PBE+D3(BJ) gives trigonal NbS2 (space group No. 164) a mean atomic volume of 18 Å³ per atom.

PBEsol gives Sc2GaAlO6 (space group P-6m2) (-2.4% uniaxial strain along [11-20]) a mean atomic volume of 11 Å³ per atom.

SevenNet-l3i5 (machine-learned potential) gives hexagonal Pd4GeHf (space group No. 187) a mean atomic volume of 16 Å³ per atom.

revPBE predicts that B2 NiAl (-0.75% (001) biaxial strain) has a mean atomic volume of 12 Å³ per atom. Experimentally, unstrained NiAl (Pm-3m) has a volume of 11.96 Å³/atom (diffraction).

PBE+D3 predicts that rhombohedral Pb3Si3N8 (space group No. 146) has a mean atomic volume of 13 Å³ per atom.

PBEsol+D3 predicts that trigonal NaLiS2 (space group No. 156) (+0.5% (0001) biaxial strain) has a mean atomic volume of 19 Å³ per atom.

CHGNet 0.3.0 (machine-learned potential) gives tetragonal La3FeAl2O9 (space group No. 123) (-3% uniaxial strain parallel to [001]) a mean atomic volume of 11 Å³ per atom.

EAM (force field) predicts that cubic CoNi3Cu8 (space group No. 221) (-1.2% (110) biaxial strain) has a mean atomic volume of 14 Å³ per atom.

PET-MAD-S 1.6 (machine-learned potential) predicts that Mo3Ru3P2 (space group Pm) has a mean atomic volume of 14 Å³ per atom.

PBE+D3(BJ) gives Bi2Se (space group P-3m1) (+2.4% uniaxial strain along [11-20]) a mean atomic volume of 30 Å³ per atom.

PBE predicts that trigonal RuNi3Si2 (space group No. 164) has a mean atomic volume of 12 Å³ per atom.

MACE-MPA-0 (machine-learned potential) predicts that La2RuAlO6 (space group Fm-3m) has a mean atomic volume of 12 Å³ per atom.